First-principles data

SrNi2As2 (strontium nickel arsenide) [I4/mmm], +1.2% (001) biaxial strain
functional: MACE-MPA-0 (machine-learned potential)
mean atomic volume: 18.1 Å³ per atom

Si2GeO6 [C222], +2% biaxial strain in the (100) plane
functional: rigid-ion Morse (force field)
mean atomic volume: 15.2 Å³ per atom

MgSc2C2 (magnesium scandium carbide) [P-6m2], +1% (0001) biaxial strain
functional: DFT-PBE
mean atomic volume: 16.0 Å³ per atom

HfMoN2 (hafnium molybdenum nitride) [P-3m1]
functional: DFT (LDA)
mean atomic volume: 10.4 Å³ per atom

CeZr [R-3m], +1% biaxial strain in the (0001) plane
functional: DFT-PBE
mean atomic volume: 25.8 Å³ per atom

Ga2TeSe [P3m1], P3m1 order with 10% unlike pairs
functional: PBE+D3(BJ)
mean atomic volume: 27.1 Å³ per atom

Sr2TiSnO6 (strontium titanium tin oxide) [P4mm]
functional: MACE-MPA-0 (machine-learned potential)
mean atomic volume: 13.1 Å³ per atom

ordered Sn0.5Ge0.5 [Pmma], +0.8% uniaxial strain parallel to [100]
functional: GFN1-xTB (tight binding)
mean atomic volume: 28.3 Å³ per atom

Ga2AlPAs2 [P3m1], +1.5% (11-20) biaxial strain
functional: DFT (LDA)
mean atomic volume: 21.9 Å³ per atom

Sn2PbSi (tin lead silicide) [Pmm2], +0.75% (001) biaxial strain
functional: DFT-PBE
mean atomic volume: 34.1 Å³ per atom

ordered Si0.5Sn0.5 [I-4m2]
functional: PET-OMat-S (machine-learned potential)
mean atomic volume: 22.0 Å³ per atom

niobium nitride [I4_1md]
functional: MACE-MPA-0 (machine-learned potential)
mean atomic volume: 11.0 Å³ per atom
experimental value: NbN (Fm-3m): volume = 10.57 Å³/atom (diffraction)